formula; space group; system; method; remark; result; lab value
ordered Rb0.5Li0.5F; C2/c, No. 15; +2.4% uniaxial strain along [100]; PBE+D3(BJ); doubtful; hole mass (harmonic mean over directions) 6.088 m_e; -
ordered ZrSe1.5S0.5; -; 2D sheet, -1.5% biaxial strain in its plane; GGA-PBE; doubtful: the gap is so narrow that the bands may be inverted; hole mass (harmonic mean over directions) 0.171 m_e; -
AgCsH4O5S; Cm, No. 8; -; GGA-PBE; -; hole mass (harmonic mean over directions) 4.949 m_e; -
ordered Ge1.5Si1.5N4; C2, No. 5; -; GLLB-SC; doubtful; hole mass (harmonic mean over directions) 1.679 m_e; -
Sc3Y2Al3N8; Cm; on the lattice of Sc3In2Al3N8; r²SCAN; -; hole mass (harmonic mean over directions) 0.479 m_e; -
Au4CdNa2S4; Ibam, No. 72; -; vdW-DF-cx; -; hole mass (harmonic mean over directions) 0.945 m_e; -
ordered Sn0.25Ge0.25Si0.5O2; C2, No. 5; +2.4% biaxial strain in the (100) plane, other dimensions held; GGA-PBE; -; "hole mass (harmonic mean over directions) 3.760 m_e; energy relative to the unstrained cell 1.544 meV/atom; mean in-plane stress, positive in tension 0.950 GPa"; -
ScAlN2; Cm; +3% uniaxial strain along [001]; LAK; doubtful; hole mass (harmonic mean over directions) 2.765 m_e; -
theta-Al2O3; C2/m, No. 12; -1.5% biaxial strain in the (001) plane; LDA; -; "hole mass (harmonic mean over directions) 3.485 m_e; energy relative to the unstrained cell 4.595 meV/atom; mean in-plane stress, positive in tension -5.157 GPa"; -
Na2O2Pt; Immm, No. 71; +2.4% biaxial strain in the (001) plane; GGA-PBE; doubtful; hole mass (harmonic mean over directions) 2.359 m_e; -
Sr2ZrSnO6; I4/m; +1% biaxial strain in the (110) plane; GGA-PBE; doubtful; hole mass (harmonic mean over directions) 2.121 m_e; -
ordered ZnS0.5Se0.5; Cm, No. 8; -; LDA; -; hole mass (harmonic mean over directions) 0.369 m_e; -
3R-WS2; R3m; -1.5% biaxial strain in the (0001) plane; PBEsol+D3(BJ); -; "hole mass (harmonic mean over directions) 0.603 m_e; energy relative to the unstrained cell 7.766 meV/atom; mean in-plane stress, positive in tension -5.166 GPa"; WS2 (single layer, P63/mmc): hole mass = 0.4 m_e (monolayer, film, 110 K, ARPES)
wurtzite CSi; -; -; WC; -; hole mass (harmonic mean over directions) 0.722 m_e; CSi (α, P63mc): hole mass = 1 m_e (weighted average)
GaN; P63/mmc; -; rev-vdW-DF2; doubtful; hole mass (harmonic mean over directions) 1.617 m_e; GaN (wurtzite, P63mc): hole mass = 0.8 m_e
ordered LiTa0.5Nb0.5O3; R-3, No. 148; +0.5% uniaxial strain along [11-20]; GGA-PBEsol; doubtful; hole mass (harmonic mean over directions) 1.693 m_e; -
ordered W0.5Mo0.5Te2; -; 2D sheet; GGA-PBE; -; hole mass (harmonic mean over directions) 0.525 m_e; -
O8Si3Ti; C222, No. 21; -; PW91; doubtful; hole mass (harmonic mean over directions) 2.375 m_e; -
AsCl6K2Na; Fm-3m, No. 225; -; r2SCAN+D3(BJ); -; hole mass (harmonic mean over directions) 2.221 m_e; -
ordered AlP0.2As0.8; I-4m2, No. 119; -; LAK; -; hole mass (harmonic mean over directions) 0.304 m_e; -
O6PbSrTi2; P4/mmm, No. 123; -; r²SCAN; doubtful; hole mass (harmonic mean over directions) 1.436 m_e; -
HgPbSe2; R3m, No. 160; -; LDA; -; hole mass (harmonic mean over directions) 0.449 m_e; -
ordered AlTe0.25Se0.25S0.5; P3m1, No. 156; -; LAK; -; hole mass (harmonic mean over directions) 0.306 m_e; -
BaSrZrTiO6; Pmm2; -; LAK; -; hole mass (harmonic mean over directions) 1.389 m_e; -
CuGaMg4O6; P2/m, No. 10; -; GGA-PBEsol; doubtful; hole mass (harmonic mean over directions) 2.778 m_e; -
KTaO3; Pm-3m; +2.4% biaxial strain in the (111) plane, other dimensions held; GGA-PBEsol; doubtful; hole mass (harmonic mean over directions) 1.512 m_e; -
SnO2; P3221; -; GGA-PBEsol; doubtful; hole mass (harmonic mean over directions) 3.930 m_e; -
PbSeTeZn; R3m, No. 160; -; r²SCAN; doubtful; hole mass (harmonic mean over directions) 0.552 m_e; -
CaHf2O5; Cmcm, No. 63; -; LDA; doubtful; hole mass (harmonic mean over directions) 1.470 m_e; -
ordered In0.25Al0.75P0.5As0.5; Pmm2, No. 25; +3% biaxial strain in the (010) plane, other dimensions held; GGA-PBEsol; -; "hole mass (harmonic mean over directions) 0.209 m_e; energy relative to the unstrained cell 21.28 meV/atom; mean in-plane stress, positive in tension 4.712 GPa"; -
S4SbSnY; -; 2D sheet, on the lattice of ScSnSbS4; GLLB-SC; -; hole mass (harmonic mean over directions) 0.413 m_e; -
YScInN3; I4mm; -; SCAN; -; hole mass (harmonic mean over directions) 0.404 m_e; -